Simulation summary

At the WC level, GeS2 (germanium disulphide) (space group I-42d, #122) shows a volume per atom of 23.4 Å3/atom. In experiments on GeS2 (I-42d), the volume is 22.88 Å³/atom (diffraction).
According to DFT (PBEsol), FeCo2Ni2Pt (space group Cm, #8) (2 + 2 superlattice) has a mass per unit volume of 11.82 g cm⁻³, an average distance from each atom to its closest neighbor of 2.472 Å, a lattice parameter a of 10.68 Å, a b lattice parameter of 3.574 Å, a unit-cell parameter c of 7.154 Å and a conventional-cell β of 90.00 deg.
According to r2SCAN+D3(BJ), a sheet of TaS2 (two layers, parallel, S over a hollow) has an electron work function of 6.07 eV.
According to DFT (PBEsol), Rb2Zn2AsP (space group P-3m1, #164) (2 + 2 superlattice) has a CBM effective mass of 0.07 m_0.
At the RPA@PBEsol level, TiCo2Rh (space group P4/mmm, #123) (remark: doubtful: it includes the strain energy of another functional's geometry) shows a heat of formation of -0.30 eV atom⁻¹.
According to DFT-LDA, Ti4CO2N (space group P4/mmm, #123) (1 + 1 superlattice) (remark: doubtful: it includes the strain energy of another functional's geometry) has a heat of formation of -2.22 eV atom⁻¹.
According to PET-OMat-S (machine-learned potential), MgCdS2 (space group I-42d, #122) has a volume per atom of 24.6 Å3/atom.
At the SCAN level, Ni6SnSb (space group P-6m2, #187) (1 + 1 superlattice) (remark: doubtful: it includes the strain energy of another functional's geometry) shows a heat of formation of -0.12 eV atom⁻¹.